With r2SCAN, we obtain for KEu2Mg4Ge4 (Immm) a largest local moment of 6.81 μB, a magnetic polarization J of 0.00 T, a Fermi-level spin polarization magnitude of 0.0 % and an energy of the lowest non-ferromagnetic order relative to the ferromagnetic state of -3 meV per magnetic atom. Calculations on Fe5Ti3O12 (P1) with r2SCAN+U yield a largest local moment of 3.89 μB, a magnetic polarization J of 0.00 T and an energy of the lowest non-ferromagnetic order relative to the ferromagnetic state of -72 meV per magnetic atom. In the lab, NaMnF4 (phase not stated) shows an ordered moment of 3.52 μB (for Mn, 4 K, neutron powder diffraction). With HSE06, we obtain for NaMnF4 (C2/c) a largest local moment of 3.23 μB, a magnetic polarization J of 0.00 T and an energy of the lowest non-ferromagnetic order relative to the ferromagnetic state of -1 meV per magnetic atom. Calculations on LiTi2Cl6 (P-1) with r2SCAN+U+rVV10 (remark: the magnetic order is undecided) yield a largest local moment of 1.19 μB, a magnetic polarization J of 0.18 T and an energy of the lowest non-ferromagnetic order relative to the ferromagnetic state of 0.9 meV per magnetic atom. With r2SCAN, we obtain for A15 V3Ni a largest local moment of 0.37 μB, a magnetic polarization J of 0.00 T, a Fermi-level spin polarization magnitude of 0.0 % and an energy of the lowest non-ferromagnetic order relative to the ferromagnetic state of -5 meV per magnetic atom. Experiment gives CsFeO2 (Pbca) an ordered moment of 3.9 μB (for Fe, neutron powder diffraction). Calculations on CsFeO2 (P212121) with r2SCAN+U yield a largest local moment of 3.67 μB, a magnetic polarization J of 0.00 T and an energy of the lowest non-ferromagnetic order relative to the ferromagnetic state of -349.2 meV per magnetic atom. In the lab, SrFeO3 (Pm-3m) shows a saturation moment per atom of 0.7 μB (in a saturating field, 4 K, pulsed-field magnetization along [111]). In the lab, SrFeO3 (cubic perovskite, Pm-3m) shows an ordered moment of 2.7 μB (for Fe, spiral order, near-stoichiometric oxygen). Calculations on SrFeO3 (strontium ferrate(IV)) (R-3m) with r2SCAN yield a largest local moment of 3.44 μB and a magnetic polarization J of 0.70 T. With r2SCAN+U, we obtain for NiZrF6 (R-3) a largest local moment of 1.77 μB, a magnetic polarization J of 0.00 T and an energy of the lowest non-ferromagnetic order relative to the ferromagnetic state of -1.4 meV per magnetic atom.